DFT results

Formula  Space group  System  measured  Theory  Remark  Result
lithium bismuthate  R-3c, no. 167  -  -  SevenNet-0 (machine-learned potential)  without LO-TO splitting  top zone-centre optical mode 573 cm^-1
Li2AuGa  F-43m, no. 216  -  -  optB88-vdW  -  minimum optical phonon frequency ω_min at the Γ point (imaginary modes negative) 127.2 cm^-1
Fe4O3F5  Amm2  -1.5% uniaxial strain along [010]  -  SevenNet-l3i5 (machine-learned potential)  -  strain energy E_s 1.098 meV atom⁻¹; σ (uniaxial, tension positive) -2.010 GPa
In3GaP4  R3m  +2% uniaxial strain along [0001]  -  RPBE  -  volume per atom 26.4 Å^3/atom
wurtzite MgS  P63mc  +0.8% biaxial strain in the (0001) plane  unstrained MgS (Fm-3m): volume = 17.61 Å³/atom (diffraction)  PET-OMat-S (machine-learned potential)  -  volume per atom 23.3 Å^3/atom
hafnium zirconate  P-4m2, no. 115  +2% uniaxial strain along [110]  -  DFT (PBEsol)  -  volume per atom 11.1 Å^3/atom
V10NiSnSb4  I422, no. 97  -  -  DFT (PBE)  -  unit-cell edge length a 10.09 Å; c lattice constant 4.980 Å
C  -  sheet, +1% uniaxial strain in its plane, at right angles to a shortest lattice vector  -  revPBE  -  theoretical bandgap energy 0.00 eV
TaOS  Pmn21  at 3 GPa  -  DFT (PBEsol)  -  distance from S to its farthest first-shell neighbor 2.521 Å; ΔV/V_0 -2.655 %
Zr4Co7Ge6  Im-3m, no. 229  +1% uniaxial strain along [001]  -  DFT (LDA)  -  electronic density of states near the Fermi level (within about 0.4 eV) 0.561 states/eV per atom
Cu2PdSn  P21/m, no. 11  -1% biaxial strain in the (001) plane  -  PET-OMAD-S (machine-learned potential)  -  strain energy E_s 1.166 meV atom⁻¹; average of the two in-plane principal stresses (tension taken as positive) -1.147 GPa
Ba2HfTiO6  P4/mmm, no. 123  -  -  PBE0  doubtful: it includes the strain energy of another functional's geometry  E − E(Pmm2 ordering) 8.655 meV atom⁻¹
SiGe  C2/c  -  -  DFT (PBEsol)  -  volume per atom 21.4 Å^3/atom
Zr2CO  P63/mmc, no. 194  -  -  SevenNet-0 (machine-learned potential)  without LO-TO splitting  top zone-centre optical mode 530 cm^-1
Fe3Pb  Fm-3m, no. 225  -  -  DFT (PBEsol)  -  volume per atom 13.7 Å^3/atom
thortveitite-type In2Ge2O7  C2/m  +2.4% uniaxial strain along [001]  -  DFT (PBEsol)  -  conduction-band effective mass 0.23 m_0